Compound; Symmetry; System; Method; Result; lab value
Cu2ZnIn2Se5; Cm; -; r2SCANh; calculated lowest direct bandgap 0.645 eV; -
KAu; Fm-3m; -; GLLB-SC; calculated lowest direct bandgap 5.432 eV; -
beta′-MoO3; P21/c; -; DFT (PBEsol); calculated lowest direct bandgap 1.337 eV; MoO3 (orthorhombic alpha-MoO3, Pnma): smallest direct gap = 3.2 eV (nanostructure, diffuse reflectance spectroscopy)
KZn4P2As; P4/mmm; -; MVS; calculated lowest direct bandgap 1.203 eV; -
Cd2Zn3Se5; I-4m2; -; hybrid DFT (HSE06); calculated lowest direct bandgap 1.899 eV; -
α-GeTe; R3m; +1% strain along the [1-100] axis, no transverse cell relaxation; hybrid DFT (HSE06); "calculated lowest direct bandgap 1.044 eV; energy relative to the unstrained structure 0.794 meV per atom; axial stress under uniaxial loading (tensile positive) 0.921 GPa"; -
InSbS3; Cmc21; same cell size and shape as InSbSe3; HISS; calculated lowest direct bandgap 1.877 eV; -
Rb2SeO2F4; I4/mmm; -; CAM-B3LYP; calculated lowest direct bandgap 8.422 eV; -
NaBeAs; P-6m2; -; mTASK; calculated lowest direct bandgap 3.276 eV; -
In3GaN4; R-3m; -; HISS; calculated lowest direct bandgap 2.510 eV; -
AlGaS5; I-4; -; DFT (r2SCAN); calculated lowest direct bandgap 2.448 eV; -
rutile GeO2; -; under uniaxial strain of -1% in the [110] direction; B3LYP; calculated lowest direct bandgap 4.028 eV; unstrained GeO2 (rutile, P42/mnm): band gap = 4.6 eV
CsKLi2ZrSe4; P2; -3% uniaxial strain along [100]; DFT (r2SCAN); calculated lowest direct bandgap 2.909 eV; -
Sc3SbS3; Cm; -; rMS-RPBEl; calculated lowest direct bandgap 1.540 eV; -
Cs2Mg2PBi; P4mm; -; B3PW91; calculated lowest direct bandgap 1.830 eV; -
Ag2AuTlTiSe4; P-42m; same cell size and shape as Ag2AuTlTiS4; HSE12; calculated lowest direct bandgap 2.902 eV; -
Mg4SSe3; R3m; -; r2SCAN0+SOC; calculated lowest direct bandgap 4.573 eV; -
Al4PAs3; Pmm2; same cell size and shape as Ga4PAs3; r2SCAN+D3(BJ); calculated lowest direct bandgap 1.729 eV; -
Pb2CdSSe2; Imm2; -; HISS; calculated lowest direct bandgap 1.823 eV; -
Zn2Cd4SeTe5; P3m1; -; DFT (r2SCAN); calculated lowest direct bandgap 0.963 eV; -
BiSbSTeSe; Cm; +1% biaxial strain parallel to (100); HLE16; calculated lowest direct bandgap 0.700 eV; -
RbH2PO3S; Cm; same cell size and shape as KH2PO3S; r2SCAN50; calculated lowest direct bandgap 8.997 eV; -
Ca3GeO5; P-43m; -; HSE12; "calculated lowest direct bandgap 4.623 eV; hole effective mass mh* harmonically averaged over directions 2.071 m_e; Voigt–Reuss–Hill shear modulus 32.44 GPa; Young's modulus (Voigt–Reuss–Hill average) 88.21 GPa; elastic stiffness coefficient c11 130.5 GPa; elastic stiffness coefficient c12 92.00 GPa"; -
CaTlAlS4; Cmcm; -; B3LYP; calculated lowest direct bandgap 2.041 eV; -